crystal & space group & system & measured & theory & remark & net spin moment [Bohr magnetons per atom] \\
\hline
cubic perovskite RuBaO$_{3}$ & - & - & saturation moment per atom = 0.16 μB (3C cubic perovskite) & DFT (PBEsol) & doubtful & 0.22 \\
PtNi2Zn & I-4m2 & - & - & r2SCAN+rVV10 & - & 0.38 \\
YMn2Cu & R3m & using the YMn2Zn cell parameters & - & AM05 & doubtful: a missing or small moment may come from starting with too little spin, or none & 0.00 \\
ilmenite-type NiMnO$_{3}$ & - & - & saturation moment per atom = 0.152 μB (0 K) & ωB97X & - & 0.20 \\
L10 MnIr & - & - & - & rSCAN & - & 0.00 \\
SnNiO$_{3}$ & R-3 & - & - & vdW-DF2 & - & 0.40 \\
GaMn & P2$_{1}$3 & under 5 GPa & - & DFT (r2SCAN) & - & 1.55 \\
BiMn$_{3}$I$_{3}$ & Pm & - & - & DFT (r2SCAN) & not the ground state; doubtful: it relaxed to a cell whose proportions differ from the given one's by over 8% & 2.14 \\
ScZrNi2 & Fm-3m & on the lattice of ScZrRu2 & - & DFT (r2SCAN) & - & 0.00 \\
TiGe & Imm2 & lattice fixed to that of SnGe & - & HSEsol & - & 0.75 \\
Nb2MoCo & P4/mmm & - & - & PBEsol+SOC & - & 0.22 \\
MnPd2PtO6 & Cmmm & - & - & DFT (PBEsol) & - & 0.35 \\
Au$_{5}$V & P2/m & (001) plane strained biaxially by +0.75% & - & hybrid DFT (HSE06) & - & 0.00 \\
Mn$_{4}$Pd$_{3}$Pt & I4/mmm & -2.4% [100] uniaxial strain & - & DFT (r2SCAN) & - & 0.00 \\
Ga$_{4}$Cu$_{2}$Fe & I4/mmm & lattice fixed to that of FeCu$_{2}$Al$_{4}$ & - & PBEsol+SOC & - & 0.08 \\
In$_{3}$Co$_{3}$Pd$_{2}$ & P-62m & - & - & PBEsol+SOC & - & 0.52 \\